First-principles data

With hybrid DFT (HSE06), we obtain for Ta2Nb2C3 (R3m) a volume of 12.2 Å3/atom. Calculations on cubic GaCo<sub>2</sub>Ge (Fm-3m, No. 225) ((001) in-plane biaxial strain of +4.5%) with rev-vdW-DF2 yield a volume of 12.5 Å3/atom. Calculations on OsRu3Se8 (R-3) with DFT (PBEsol) yield a volume of 17.3 Å3/atom. With optB86b-vdW, we obtain for thortveitite (Sc<sub>2</sub>Si<sub>2</sub>O<sub>7</sub>) ([001] axis strained uniaxially by -0.5%) a volume of 11.6 Å3/atom. In the lab, unstrained Sc2Si2O7 (C2/m) shows a volume of 11.47 Å³/atom (diffraction). Calculations on cubic GaRhRuZr (F-43m, No. 216) with DFT-LDA yield a volume of 14.8 Å3/atom. Calculations on orthorhombic NiMo<sub>2</sub>B<sub>2</sub> with r²SCAN+SOC yield a volume of 10.2 Å3/atom. Experiment gives it a volume of 10.23 Å³/atom (diffraction). With rVV10, we obtain for TiWCAs (P-6m2) a volume of 13.7 Å3/atom. With DFT (r2SCAN), we obtain for hexagonal SrTe (P6<sub>3</sub>/mmc, No. 194) (under 1.5 GPa pressure) a volume of 36.7 Å3/atom. With DFT (r2SCAN), we obtain for AlBNP (P3m1) (at 20 GPa) a volume of 10.4 Å3/atom. Calculations on Ca4Co (Pm-3m) with hybrid DFT (HSE06) yield a volume of 34.0 Å3/atom. With BEEF-vdW, we obtain for Hg2IrCu3 (R-3m) a volume of 16.3 Å3/atom. Calculations on B1 TiC ([111] axis strained uniaxially by +1%) with MEAM (force field) yield a volume of 10.8 Å3/atom. Measurements on unstrained TiC (Fm-3m) find a volume of 10.13 Å³/atom (diffraction). With DFT-LDA, we obtain for orthorhombic TlPt<sub>5</sub> (Cmmm, No. 65) a volume of 15.7 Å3/atom. With HSEsol, we obtain for tetragonal Ag<sub>2</sub>KPS<sub>4</sub> (I-42m, No. 121) a volume of 22.1 Å3/atom. Experimentally, Ag2KPS4 (I-42m) has a volume of 22.56 Å³/atom (diffraction). With PET-OMAD-S+D3(BJ) (machine-learned potential), we obtain for CuAlBr4 (I-4) a volume of 25.7 Å3/atom. In the lab, CuAlBr4 (P-42c) shows a volume of 29.04 Å³/atom (293 K, diffraction). With r²SCAN+D3(BJ)+SOC, we obtain for hexagonal Rh<sub>3</sub>Sb (P6<sub>3</sub>/mmc, No. 194) a volume of 14.9 Å3/atom. With DFT (PBEsol), we obtain for stannite-type HgCu<sub>2</sub>SiTe<sub>4</sub> ((110) in-plane biaxial strain of +3%) a volume of 28.3 Å3/atom. Calculations on LiGaF4 (Cmmm) with PET-MAD-S 1.6 (machine-learned potential) yield a volume of 10.4 Å3/atom. Calculations on LiIBr2 (R-3m) with SevenNet-l3i5 (machine-learned potential) yield a volume of 30.8 Å3/atom. Calculations on orthorhombic Sn<sub>2</sub>BaF<sub>6</sub> (Immm, No. 71) with DFT (PBEsol) yield a volume of 17.2 Å3/atom. With PET-OMAD-S (machine-learned potential), we obtain for tetragonal ZrGeO<sub>4</sub> (I4<sub>1</sub>/a, No. 88) ((100) in-plane biaxial strain of +0.8%) a volume of 10.5 Å3/atom. Measurements on unstrained ZrGeO4 (I41/a) find a volume of 10.41 Å³/atom (diffraction). Calculations on rhombohedral Si<sub>3</sub>C (R-3m, No. 166) with BEEF-vdW yield a volume of 15.0 Å3/atom. With PET-OMat-S (machine-learned potential), we obtain for trigonal Zn<sub>5</sub>MgS<sub>6</sub> (P3m1, No. 156) a volume of 20.7 Å3/atom. Calculations on hexagonal BeNaAs (P6<sub>3</sub>/mmc, No. 194) with r²SCAN+D3(BJ) yield a volume of 18.1 Å3/atom. Experiment gives it a volume of 18.85 Å³/atom (diffraction).